{"compound": "orthorhombic Y₃Ag₂", "space_group": "Cmmm", "method": "DFT-HSE06", "V/N [Å3/atom]": 27.1}
{"compound": "Ge3Si5", "space_group": "P-4m2", "system": "+1.2% biaxial strain in the (110) plane", "method": "DFT-PBEsol", "strain-induced change in total energy [meV/atom]": 2.849, "mean in-plane normal stress in the tension-positive convention [GPa]": 1.793}
{"compound": "defect chalcopyrite manganese selenogallate", "system": "-3.6% biaxial strain parallel to (001)", "method": "DFT-PBEsol", "V/N [Å3/atom]": 23.2, "experiment": "unstrained MnGa2Se4 (I-4): volume 24.76 Å³/atom (diffraction)"}
{"compound": "trigonal Ga₂AlN₂P", "space_group": "P3m1", "system": "+1% biaxial strain parallel to (112̄0)", "method": "DFT-r2SCAN", "unit-cell edge length a [Å]": 3.382, "c lattice constant [Å]": 8.540, "density ρ [g/cc]": 4.462, "average nearest-neighbour interatomic distance [Å]": 2.024, "shortest Ga–neighbor distance in the first coordination shell [Å]": 1.965, "maximum distance from Ga to its first-shell neighbors [Å]": 2.042}
{"compound": "tetragonal molybdenum(VI) sulfide (MoS₃)", "space_group": "P4/ncc", "method": "HSE06+D3", "density ρ [g/cc]": 3.347, "average nearest-neighbour interatomic distance [Å]": 2.106, "unit-cell edge length a [Å]": 5.722, "c lattice constant [Å]": 11.65, "average distance from Mo to its 5 nearest neighbors [Å]": 2.284}
{"compound": "rhombohedral Ti₂Ru₃P₂", "space_group": "R3m", "method": "PET-OMat-S (machine-learned potential)", "ΔEf [eV/atom]": -0.66}
{"compound": "Hg4SSe2Te", "space_group": "C2/m", "method": "DFT-HSE06", "V/N [Å3/atom]": 24.3}
{"compound": "Ta2Ti2GeSi", "space_group": "P4mm", "system": "+0.75% shear strain between [110] and [001]", "method": "DFT-r2SCAN", "minimum optical phonon frequency ω_min at the Γ point (imaginary modes negative) [1/cm]": 76.67}
{"compound": "orthorhombic ordered Ge₀.₂₅Si₀.₇₅", "space_group": "Cmcm", "method": "DFT-r2SCAN", "calculated VBM–CBM gap [eV]": 0.68}
{"compound": "Hf3NbN3", "space_group": "R3m", "method": "DFT-PBEsol", "remark": "without LO-TO splitting", "ω_max(Γ) [1/cm]": 587}
{"compound": "monoclinic LiScBr₄", "space_group": "P2/m", "method": "optB88-vdW", "remark": "without LO-TO splitting", "ω_max(Γ) [1/cm]": 324}
{"compound": "chalcopyrite MgSiP2", "space_group": "I-42d", "method": "DFT-PBEsol", "remark": "doubtful", "average high-frequency dielectric constant": 8.889, "static refractive index n(0) averaged over directions": 2.981, "experiment": "electronic permittivity 7.423 (single crystal, in the basal plane, ellipsometry)"}